Computed values

tetragonal LaRh2Sn2 [P4/nmm] | DFT-PBE | net magnetic moment μ 0.00 Bohr magnetons per atom
α-LiMgP | r²SCANh | volume per atom 17.8 Å³ per atom
orthorhombic LiSi2N3 [Cmc21] | DFT-r2SCAN | ε∞ (r2SCAN) 4.02
monoclinic La2Ti4O11 [C2/m] | DFT-HSE06 | calculated energy band gap 3.77 eV
rocksalt PrAs | DFT-PBE (remark: 4f moments left out) | net magnetic moment μ 0.00 Bohr magnetons per atom
tetragonal MnRu4Si3 [P4/mmm] | DFT-PBE | ρ 8.82 g/cc | ΔE vs. competing phases 27 meV atom⁻¹ | cohesive energy (E_coh) 6.09 eV/atom | DOS at EF 0.42 per eV per atom
AgBPO2F5 [P1] | DFT-HSE06 | calculated energy band gap 5.50 eV
cubic ZrCoNi4 [F-43m] | DFT-r2SCAN | volume per atom 12.4 Å³ per atom
hexagonal Ti6Ga2Ge [P-62m] | DFT-r2SCAN | net magnetic moment μ 0.00 Bohr magnetons per atom
trigonal U7Pb2B10 [P-3m1] | DFT-PBE | heat of formation -0.41 eV/atom
hexagonal LaCo2Ni3 [P6/mmm] | DFT-PBE | calculated energy band gap 0.00 eV
BaSe2 [P63/mmc] | HSE06+D3 | heat of formation -1.41 eV/atom
triclinic PtI3Cl [P-1] | r²SCAN+rVV10 | volume per atom 32.5 Å³ per atom
Cs2RbYF6 [P-1] | DFT-r2SCAN | volume per atom 25.0 Å³ per atom; vs experimental value: Cs2RbYF6 (Fm-3m): volume = 22.29 Å³/atom (diffraction)
orthorhombic Sc3Cu4Si4 [Immm] | DFT-PBEsol | calculated energy band gap 0.00 eV
monoclinic Ag3SiF7 [Cm] | DFT-HSE06 | volume per atom 14.6 Å³ per atom